According to DFT (r2SCAN), AgScLu₂O₆ (#2) has a D_calc of 8.023 g/cc, an average distance from each atom to its closest neighbor of 2.081 angstrom, an a-axis length of 3.378 angstrom, a lattice parameter b of 5.397 angstrom, a cell length c of 6.964 angstrom and an average of the 4 shortest interatomic distances from the Ag site of 1.999 angstrom.
According to DFT (r2SCAN), ZnPtCu₃ (#15) has a cell volume per atom of 12.7 Å3/atom.
At the mBEEF level, C₁₀H₈N₂O₂S (#2) (remark: doubtful) shows a hole effective mass (harmonic mean over directions) of 3.424 m₀.
At the DFT (r2SCAN) level, nickel thioindate (#82) shows a theoretical electronic band gap of 0.00 eV.
At the r²SCAN0 level, InKF₃ (#146) shows a theoretical electronic band gap of 5.35 eV.
According to mBEEF, InAsF₆ (#148) has an E_form of -2.26 eV atom⁻¹.
At the TPSS level, MoZr₂Si₂ (#127) (sheared by +5.4% between the [110] and [001] axes) shows a DOS within ~0.2 eV of E_F of 0.367 states/eV per atom.
At the DFT (r2SCAN) level, Pt₃Ru₄ (#139) shows a cell volume per atom of 14.3 Å3/atom.
According to LAK, GaIn₄BN₆ (#143) has a hole effective mass (harmonic mean over directions) of 0.289 m₀.
At the MS-PBEl level, CoFe₆Si₇ (#123) shows a DOS within ~0.4 eV of E_F of 0.300 states/eV per atom, a spin polarization around the Fermi energy of 16.85 % and a maximum atom-resolved spin moment of 0.887 μB.
At the hybrid DFT (HSE06) level, Ag₃RhBa₄ (#166) shows an E_form of -0.21 eV atom⁻¹.
At the DFT-PBEsol level, GaAl3N4 (P-43m) shows a lowest optical phonon frequency at Γ (imaginary shown as negative) of 242.8 cm^-1, an ε_∞ (isotropic average) of 4.904, a long-wavelength index of refraction (isotropic average) of 2.215 and a birefringence n_∥ − n_⊥ relative to the optic axis of 0.000.
At the DFT (r2SCAN) level, hexagonal strontium nickelate (+2.4% biaxial strain parallel to (112̄0)) (remark: doubtful) shows a hole effective mass (harmonic mean over directions) of 3.901 m₀.
According to DFT (r2SCAN), Sr9Te2SeC9 (P-62m) has a m_e* of 1.24 m₀.
According to DFT-PBEsol, FePd3 (I4/mmm) has a bulk modulus K of 199 GPa. In the lab, FePd3 (atomically ordered cubic (Cu3Au type), Pm-3m) shows a bulk modulus of 183 GPa (high-pressure powder neutron diffraction).
According to hybrid DFT (HSE06), SnSrNa₂Se₄ (#121) has a theoretical lowest direct bandgap of 2.931 eV.
At the HSE03 level, GaCo₄Y₄ (#12) (remark: doubtful: it relaxed to a cell whose proportions differ from the given one's by over 8%) shows a cell volume per atom of 18.8 Å3/atom.
At the r²SCAN+rVV10 level, h-boron nitride (#194) (+1.5% uniaxial strain parallel to [11̄00]) shows an a-axis length of 2.528 angstrom, a cell length c of 6.540 angstrom, a D_calc of 2.299 g/cc, an average distance from each atom to its closest neighbor of 1.449 angstrom, a shortest N–neighbor distance in the first coordination shell of 1.449 angstrom and a longest center-to-vertex distance in the N coordination polyhedron of 1.461 angstrom. Measurements on unstrained BN (graphite-like, P63/mmc) find a density of 2.25 g/cm³ (crystal specific gravity). Measurements on unstrained BN (hexagonal, P63/mmc) find a = 2.509, c = 6.674 Å.
According to rMS-RPBEl, Rb₂SBr₄ (#139) (sheared by +3% between the [100] and [001] axes) has a theoretical lowest direct bandgap of 2.400 eV.
At the SCAN level, PdCo (#221) (in the CoNi lattice) shows a net magnetic moment μ of 1.14 μB per atom. When unstrained PdCo (phase not stated) is measured, the saturation moment per atom is 1.16 μB.
At the DFT (r2SCAN) level, Ga₂In₃Sb₂As₃ (#8) shows a theoretical electronic band gap of 0.00 eV.
At the DFT (LDA) level, Hg₂Mg₂S₃Se (#12) (remark: doubtful: it includes the strain energy of another functional's geometry) shows an E_form of -1.02 eV atom⁻¹.
According to DFT (LDA), Sc2IrZn (Fm-3m) has a lowest optical phonon frequency at Γ (imaginary shown as negative) of 113.7 cm^-1.
At the hybrid DFT (HSE06) level, MgCa₄Te₅ (#166) (at p = 6 GPa) shows a theoretical lowest direct bandgap of 3.021 eV.
At the MACE-MPA-0 (machine-learned potential) level, AlIn₅P₆ (#6) (biaxially strained by +2.25% in the (010) plane, cell otherwise fixed) shows a strain energy per atom of 13.14 meV/atom and an average in-plane stress (tensile positive) of 3.489 GPa.
According to MACE-MPA-0+D3(BJ) (machine-learned potential), Zn₄HgSe₄Te (#160) has an elastic constant C44 of 10.74 GPa, a Hill-averaged Poisson ratio of 0.366, a longitudinal wave velocity of the polycrystalline aggregate of 3.540 km s⁻¹, an isotropic aggregate V_S of 1.625 km s⁻¹ and a Debye temperature (elastic) of 186.6 K.
At the r²SCAN+D3(BJ) level, Ge2TeSe6 (P-31m) shows a cell volume per atom of 24.9 Å3/atom.
According to PET-MAD-S 1.6 (machine-learned potential), In₂Ta₃Se₆ (#155) has a cell volume per atom of 24.2 Å3/atom.
At the MS1 level, Cu4In3Sn3Sb2 (R3m) shows a DOS within ~0.4 eV of E_F of 0.378 states/eV per atom.
According to PET-OMat-S (machine-learned potential), CeCs₂Br₆ (#164) (remark: without LO-TO splitting) has a highest phonon wavenumber at q = 0 (without LO–TO splitting) of 187 cm^-1.
According to DFT-PBEsol, Pd₆CrHf (#123) has an E_form of -0.47 eV atom⁻¹.
According to DFT-PBEsol, tantalum monocarbide (#189) (-2% biaxial strain parallel to (101̄0)) has a cell volume per atom of 11.8 Å3/atom. When unstrained TaC (Fm-3m) is measured, the volume is 11.04 Å³/atom (diffraction).